SnAg2BaS2Te2 (space group #5) | HISS+SOC | computed smallest valence-to-conduction band gap at the same k-point: 1.831 eV | directionally averaged hole effective mass (harmonic mean): 0.457 m₀
K2RbAgOI2 (space group #107) | r2SCAN+D3(BJ) | atomic volume: 33.1 Å³ per atom
Al2In3SbTe6 (space group #12) | DFT-r2SCAN | atomic volume: 29.9 Å³ per atom
Al2STe2 (space group #44) | DFT-HSE06 | conduction-band effective mass: 0.35 m₀
L12 Al3Ti (space group #221), +1% uniaxial deformation along [110] | DFT-r2SCAN | electronic density of states near the Fermi level (within about 0.2 eV): 0.555 states/eV per atom | avg. Fermi velocity vF: 5.376 10⁵ m/s | strain-induced change in total energy: 0.973 meV per atom | stress along the uniaxial loading direction (positive for tension): 1.941 GPa
TiAuAl (space group F-43m), on the lattice of ZrAuAl | WC | computed smallest valence-to-conduction band gap at the same k-point: 0.656 eV
V3P (space group #223) | AM05 | atomic volume: 11.9 Å³ per atom
GaNiTi (space group #189), +1% (10-10) biaxial strain | r2SCAN+SOC | atomic volume: 13.8 Å³ per atom; vs experiment: unstrained GaNiTi (P-62m): volume = 14.08 Å³/atom (diffraction)
Hg4SSe2Te (space group #160), in the unit cell of Cd4SSe2Te | DFT-r2SCAN | lowest zone-centre optic mode frequency (negative when imaginary): 13.07 1/cm
GdGaO3 (space group R3c) | MACE-MPA-0 (machine-learned potential) | modulus of rigidity (Hill average): 59.61 GPa | VRH Young's modulus: 153.6 GPa | highest zone-center phonon frequency of the computed cell: 664.5 1/cm | ν (Hill average): 0.288 | speed of sound (longitudinal, polycrystalline): 5.058 km s⁻¹ | transverse acoustic velocity vT in polycrystalline form: 2.758 km s⁻¹
ZrGe (space group #63), +3% (001) biaxial strain | DFT-PBEsol (remark: without LO-TO splitting) | ω_max(Γ): 245 1/cm
SnSi7 (space group #25), under 1.5 GPa pressure | DFT-PBEsol | atomic volume: 21.2 Å³ per atom
Al2PtIrMg4 (space group #187) | SCAN+rVV10 | computed electronic band gap: 0.00 eV
Al2SSe2 (space group Imm2) | rev-vdW-DF2 (remark: doubtful: two programs disagree under rev-vdW-DF2) | conduction-band effective mass: 0.38 m₀
α-Bi2SeO5 (space group Aem2), +1.6% uniaxial strain along [001], other dimensions held | MACE-MPA-0+D3(BJ) (machine-learned potential) | lowest zone-centre optic mode frequency (negative when imaginary): -41.73 1/cm
AgTi2 (space group #139) | DFT-r2SCAN | atomic volume: 17.1 Å³ per atom
Ca2MgNBi (space group P4/mmm) | PET-OMAD-S (machine-learned potential) (remark: doubtful: the cell and its end members may not have kept one structure) | excess enthalpy over a mechanical mixture of Pm-3m Ca3NBi and Pm-3m Mg3NBi: -5.033 meV per atom
Ti3HfCN3 (space group P4/mmm) | GFN1-xTB (tight binding) | atomic volume: 9.7 Å³ per atom
PdFe7 (space group #166) | DFT-r2SCAN | electronic density of states near the Fermi level (within about 0.2 eV): 0.473 states/eV per atom | spin polarization near the Fermi level: -48.78 % | largest local magnetic moment (spin contribution): 3.058 μB
Al5P2SbAs2 (space group C2) | DFT-PBEsol | ΔHf: -0.41 eV atom⁻¹
Ga2CuV (space group #123) | PET-OMAD-S (machine-learned potential) | bulk modulus: 136 GPa
Ti2Ni (space group I4/mmm), +2.4% biaxial strain in the (001) plane | DFT-HSE06 | electronic density of states near the Fermi level (within about 0.2 eV): 0.502 states/eV per atom | avg. Fermi velocity vF: 5.023 10⁵ m/s | strain-induced change in total energy: 9.674 meV per atom | mean biaxial stress (tension positive): 4.916 GPa
NbTa3Se8 (space group #166) | r2SCAN+D3(BJ) | electronic density of states near the Fermi level (within about 0.4 eV): 0.487 states/eV per atom
Au4HfY (space group #123) | DFT-r2SCAN | atomic volume: 19.5 Å³ per atom
α-As2Se3 | MACE-MPA-0+D3(BJ) (machine-learned potential) (remark: doubtful: it relaxed to a cell whose proportions differ from the given one's by over 8%; without LO-TO splitting) | ω_max(Γ): 254 1/cm
Au2Cs3Cl (space group #71) | MACE-MPA-0+D3(BJ) (machine-learned potential) | modulus of rigidity (Hill average): 4.68 GPa | VRH Young's modulus: 12.45 GPa | ν (Hill average): 0.328 | speed of sound (longitudinal, polycrystalline): 1.877 km s⁻¹ | transverse acoustic velocity vT in polycrystalline form: 0.949 km s⁻¹ | Debye temperature from elastic constants: 89.67 K
Lu4CS2 (space group #65) | SevenNet-l3i5 (machine-learned potential) | bulk modulus: 59 GPa
In2CdSiO6 (space group #146) | DFT-r2SCAN | atomic volume: 11.4 Å³ per atom
VAg2CuTe4 (space group #111) | DFT-r2SCAN | ΔHf: -0.25 eV atom⁻¹
BaAl2Se4 (space group I422) | DFT-PBEsol | Debye temperature from elastic constants: 227.5 K
AgCu (space group #227) | DFT-HSE06 | computed electronic band gap: 0.00 eV
InCaI3 (space group #63) | SevenNet-l3i5 (machine-learned potential) | ΔHf: -1.27 eV atom⁻¹